According to DFT-PBE, Cd6S3Se2Te (P4/mmm) (at 4 GPa) has a lattice constant a of 3.960 Å, a lattice constant c of 16.77 Å, a density of 6.666 g/cm³, a mean distance to the nearest neighbour of 2.746 Å, a shortest distance from S to its first shell of neighbours of 2.752 Å and a longest distance from S to its first shell of neighbours of 2.879 Å.
At the DFT-PBE level, CdZn3S2Se2 (P3m1) (biaxially strained by -1.2% in the (0001) plane) shows a lattice constant a of 3.969 Å, a lattice constant c of 13.43 Å, a density of 4.811 g/cm³, a mean distance to the nearest neighbour of 2.432 Å, a shortest distance from Cd to its first shell of neighbours of 2.547 Å and a longest distance from Cd to its first shell of neighbours of 2.599 Å.
At the DFT-r2SCAN level, Pb3HfNb2O9 (Cmmm) (biaxially strained by +1.2% in the (001) plane) shows a lattice constant a of 5.856 Å, a lattice constant b of 17.47 Å, a lattice constant c of 4.047 Å, a density of 9.064 g/cm³, a mean distance to the nearest neighbour of 2.206 Å and a shortest distance from Hf to its first shell of neighbours of 2.024 Å.
At the DFT-r2SCAN level, MgCd2ZnS4 (P3m1) shows a lattice constant a of 4.031 Å, a lattice constant c of 13.22 Å, a density of 3.951 g/cm³ and a mean distance to the nearest neighbour of 2.441 Å.
At the DFT-PBEsol level, In2PAs (P3m1) (-0.5% uniaxial deformation along [0001]) shows a lattice constant a of 4.226 Å, a lattice constant c of 6.903 Å, a density of 5.218 g/cm³, a mean distance to the nearest neighbour of 2.569 Å, a shortest distance from In to its first shell of neighbours of 2.549 Å and a longest distance from In to its first shell of neighbours of 2.632 Å.
According to DFT-PBE, LaLuAl2O6 (P4/mmm) (at p = 2 GPa) has a lattice constant a of 5.286 Å, a lattice constant c of 3.720 Å, a density of 7.408 g/cm³, a mean distance to the nearest neighbour of 2.016 Å, a shortest distance from La to its first shell of neighbours of 2.643 Å and a longest distance from La to its first shell of neighbours of 2.672 Å.
According to DFT-PBEsol, thortveitite-type In2Ge2O7 (C2/m) (-0.5% uniaxial strain along [001]) has a lattice constant a of 6.663 Å, a lattice constant b of 8.887 Å, a lattice constant c of 4.936 Å, a density of 5.658 g/cm³, a mean distance to the nearest neighbour of 1.823 Å and a shortest distance from In to its first shell of neighbours of 2.125 Å. Experiment gives In2Ge2O7 (C2/m) a = 6.647, b = 8.773, c = 4.918 Å (300 K, X-ray diffraction, on the paper's own axes).
At the DFT-r2SCAN level, Si4C (Cm) (biaxially strained by +1% in the (0001) plane) shows a lattice constant a of 6.178 Å, a lattice constant b of 3.564 Å, a lattice constant c of 14.84 Å, a density of 2.552 g/cm³, a mean distance to the nearest neighbour of 2.100 Å and a shortest distance from C to its first shell of neighbours of 1.882 Å.
According to DFT-PBE, Ga8As5Sb3 (Cm) has a lattice constant a of 13.90 Å, a lattice constant b of 4.196 Å, a lattice constant c of 14.52 Å, a density of 5.168 g/cm³, a mean distance to the nearest neighbour of 2.524 Å and a β of the conventional cell of 100.1 °.
At the DFT-PBE level, TeSe5 (C2) (at p = 4.5 GPa) shows a lattice constant a of 6.907 Å, a lattice constant b of 3.966 Å, a lattice constant c of 10.59 Å, a density of 5.984 g/cm³, a mean distance to the nearest neighbour of 2.498 Å and a shortest distance from Se to its first shell of neighbours of 2.446 Å.
According to DFT-PBEsol, MgZr2O5 (Cmcm) has a lattice constant a of 3.965 Å, a lattice constant b of 10.36 Å, a lattice constant c of 10.43 Å, a density of 4.450 g/cm³ and a mean distance to the nearest neighbour of 2.024 Å.
At the DFT-PBEsol level, Hf2Zr3N5 (R-3m) (-1.2% uniaxial deformation along [1-100]) shows a lattice constant a of 3.171 Å, a lattice constant c of 39.54 Å, a density of 10.06 g/cm³, a mean distance to the nearest neighbour of 2.238 Å, a shortest distance from N to its first shell of neighbours of 2.220 Å and a longest distance from N to its first shell of neighbours of 2.300 Å.
According to DFT-PBE, Ho2SmLa2Co15 (P4/mmm) has a lattice constant a of 3.934 Å and a lattice constant c of 20.50 Å.
At the DFT-PBE level, HfZr2Ti2N5 (I4/mmm) shows a lattice constant a of 3.158 Å, a lattice constant c of 22.40 Å, a density of 7.832 g/cm³, a mean distance to the nearest neighbour of 2.203 Å, a shortest distance from Ti to its first shell of neighbours of 2.205 Å and a longest distance from Ti to its first shell of neighbours of 2.233 Å.
At the PBE+U level, Rb2CoZnF6 (P4/mmm) shows a lattice constant a of 4.189 Å and a lattice constant c of 8.371 Å.
At the rVV10 level, NbSnTe4 (P3m1) (biaxially strained by +1.5% in the (0001) plane) shows a lattice constant a of 4.018 Å, a lattice constant c of 13.58 Å, a density of 6.314 g/cm³, a mean distance to the nearest neighbour of 2.937 Å, a shortest distance from Te to its first shell of neighbours of 2.891 Å and a longest distance from Te to its first shell of neighbours of 2.987 Å.
According to DFT-PBEsol, TaNbO5 (I4mm) has a lattice constant a of 5.239 Å, a lattice constant c of 9.594 Å, a density of 4.462 g/cm³, a mean distance to the nearest neighbour of 1.904 Å, a shortest distance from O to its first shell of neighbours of 1.882 Å and a longest distance from O to its first shell of neighbours of 1.926 Å.
According to PBE+U, GdCo4B4 (P42/nmc) has a lattice constant a of 5.022 Å and a lattice constant c of 7.012 Å. As measured, it has a = 5.043, c = 7.049 Å (298 K).
According to DFT-PBE, Fe3C2 (I4/mmm) has a lattice constant a of 2.814 Å, a lattice constant c of 11.61 Å, a density of 6.920 g/cm³, a mean distance to the nearest neighbour of 1.891 Å, a shortest distance from Fe to its first shell of neighbours of 1.867 Å and a longest distance from Fe to its first shell of neighbours of 1.995 Å.
According to DFT-PBEsol, Ca2Mg2OF6 (Pmmn) (biaxially strained by -2% in the (001) plane) has a lattice constant a of 6.879 Å, a lattice constant b of 7.292 Å, a lattice constant c of 5.269 Å, a density of 3.251 g/cm³, a mean distance to the nearest neighbour of 2.065 Å and a shortest distance from O to its first shell of neighbours of 1.978 Å.
According to DFT-PBE, Ge3Si3N8 (Pm) (biaxially strained by +2% in the (100) plane) has a lattice constant a of 7.841 Å, a lattice constant b of 3.085 Å, a lattice constant c of 8.081 Å, a density of 4.087 g/cm³, a mean distance to the nearest neighbour of 1.790 Å and a shortest distance from Ge to its first shell of neighbours of 1.846 Å.
According to r2SCAN+D3(BJ), WTe2 (Pmn21) (biaxially strained by -2.4% in the (001) plane) has a lattice constant a of 3.418 Å, a lattice constant b of 6.122 Å, a lattice constant c of 14.53 Å, a density of 9.591 g/cm³, a mean distance to the nearest neighbour of 2.729 Å and a shortest distance from Te to its first shell of neighbours of 2.702 Å. As measured, WTe2 (orthorhombic Td, Pmn21) has a = 3.496, b = 6.282, c = 14.073 Å (earlier experimental lattice parameter, on the paper's own axes). As measured, unstrained WTe2 (Pmn21) has a density of 9.4 g/cm³.
At the DFT-r2SCAN level, SrCaHf2O6 (I-42m) (biaxially strained by -2.4% in the (001) plane) shows a lattice constant a of 5.538 Å, a lattice constant c of 8.354 Å, a density of 7.528 g/cm³, a mean distance to the nearest neighbour of 2.145 Å, a shortest distance from Hf to its first shell of neighbours of 2.041 Å and a longest distance from Hf to its first shell of neighbours of 2.089 Å.
At the DFT-PBEsol level, CoPdAgIn (F-43m) (at 4 GPa) shows a lattice constant a of 6.223 Å, a density of 10.69 g/cm³, a mean distance to the nearest neighbour of 2.695 Å and a mean distance from the Co site to its 8 nearest neighbours of 2.695 Å.